* Bi2BrIO2, neutral Bi_I center in a sheet, 24-atom cell: r²SCAN height between the outermost atoms 6.335 Å, mean outward shift of the defect site's first shell of neighbours -0.007 Å, largest shift of a host atom 0.063 Å
* O2Sn (001) (space group Pnma), 11.3 Å film: r²SCAN calculated smallest direct gap 2.223 eV [expt.: bulk O2Sn (tetragonal, P42/mnm): band gap 3.6 eV]
* AlGa2N4Sc (space group P-4m2): r²SCAN lattice constant a 3.230 Å, lattice constant c 9.125 Å
* Ba2Zn2SiSn (space group P-6m2): r²SCAN density of states within about 0.4 eV of the Fermi level 0.314 states/eV per atom
* O8Sb2SrZr (space group Cmmm): r²SCAN elastic Debye temperature 515.1 K
* Ge2TaZr2 (101) (space group P4/mbm), 9.9 Å film: N12 work function 3.49 eV
* HfSSe (space group C2/m): HSE06+D3(BJ) calculated smallest direct gap 1.517 eV, hole mass (harmonic mean over directions) 0.298 m_e
* AlMo6Ti (space group C2/m), neutral Vac_Mo center (next to 3 Al, 10 Mo and 1 Ti), 24-atom cell: HSE06 density of states within about 0.4 eV of the Fermi level 0.596 states/eV per atom
* NbV2C2 (space group R-3m), (11-20) surface, 7.5 Å film: PBEsol calculated band gap 0.00 eV
* PdS2V (11-20) (space group P-6m2), 6.1 Å film: HSE06 calculated band gap 0.00 eV
* TaVSi (space group P4/nmm), (100) surface, 12.3 Å film: MS0 density of states within about 0.2 eV of the Fermi level 0.643 states/eV per atom
* W2TiSiC4 (space group P3m1), Ge substituting for C (next to 4 W), 1 in 16: PET-MAD-S 1.6 (machine-learned potential) substitution energy 1.60 eV
* D0c AlPt3, W_Pt center (site 1 of 2), 16.7% W: r²SCAN density of states within about 0.4 eV of the Fermi level 0.792 states/eV per atom
* AsBaCu (space group P213), La_Ba center, 1 in 16: LDA (remark: doubtful: it includes the strain energy of another functional's geometry) substitution energy 0.38 eV
* Sc3In2Al3N8 (space group P2/m): r²SCAN lattice constant a 5.348 Å, lattice constant b 6.240 Å, lattice constant c 5.367 Å
* Rh2Si (001) (space group Pnma), 11.1 Å film: HSEsol (remark: doubtful: it includes the strain energy of another functional's geometry) surface energy 2.60 J/m²
* Al2B2P3Sb (space group R3m), neutral P vacancy (site 3 of 3), 32-atom cell: r²SCAN mean outward shift of the defect site's first shell of neighbours 0.119 Å, largest shift of a host atom 0.953 Å
* Ca2O6TeZn (space group R3), In_Ca center (site 1 of 2), 1 in 6: PET-OMAD-S (machine-learned potential) substitution energy 3.65 eV
* AgMn2AsTe4 (space group I-42m): PBEsol+DMFT (remark: not the ground state) largest lasting moment of a d shell in the paramagnet 4.738 μB, largest instantaneous moment of a d shell 4.767 μB
* Al3Ru2Zn (101) (space group P4/mmm), 5.8 Å film: HSE06 (remark: doubtful: it includes the strain energy of another functional's geometry) surface energy 2.51 J/m²
* BiGe2Te3Y6 (space group C2/m), neutral Vac_Y center (next to 3 Ge and 3 Te), 36-atom cell: optB88-vdW density of states within about 0.4 eV of the Fermi level 0.276 states/eV per atom
* InPd2Tb2 (space group P4/mbm): WC net magnetic moment 2.37 μB per atom [expt.: saturation moment per atom 3.82 μB (in a saturating field, 2 K, magnetisation up to 14 T along the easy c axis)]
* La3CuSnS7 (space group P63), Zn substituting for Cu, 1 in 4: r2SCAN+SOC (remark: doubtful: it includes the strain energy of another functional's geometry) substitution energy 0.59 eV
* Au2CuTa (space group P4mm): MS-PBEl density of states within about 0.2 eV of the Fermi level 0.614 states/eV per atom, mean Fermi velocity 4.788 10⁵ m/s
* MnAu2Ga (space group Fm-3m), (110) surface, 4.5 Å film: HSE06 (remark: doubtful: it includes the strain energy of another functional's geometry) surface energy 0.68 J/m²
* As4BiLa5 (110) (space group I4/mmm), 12.4 Å film: r²SCAN mean distance to the nearest neighbour 3.055 Å, distance between the film's outermost nuclei 10.20 Å, shortest distance between two atoms 3.003 Å
* Co2Fe3Rh (space group P4/mmm): PET-OMat-S (machine-learned potential) shear modulus (Hill average) 69.28 GPa, Young's modulus (Hill average) 183.3 GPa, elastic constant C11 222.3 GPa, elastic constant C12 145.4 GPa, elastic constant C13 151.4 GPa, elastic constant C33 212.5 GPa
* As2O3 (space group C2), Sn substituting for As, 1 in 12: LDA net spin moment of the cell 1 μB, largest spin moment on one atom 0.466 μB
* C6MoSi5 (space group P3m1), Ga_Si center (site 4 of 5), 1 in 20: PBEsol substitution energy 2.01 eV
* ClI2Ti (space group Ama2): HISS largest spin moment on one atom 0.907 μB
* S3SbY (space group P21/m): PET-OMAD-S (machine-learned potential) bulk modulus 62 GPa
* GaNbPd (space group I4mm): PET-MAD-S 1.6 (machine-learned potential) elastic constant C44 93.59 GPa, Poisson's ratio (Hill average) 0.328, longitudinal speed of sound in a polycrystal 5.178 km/s, transverse speed of sound in a polycrystal 2.620 km/s, elastic Debye temperature 350.7 K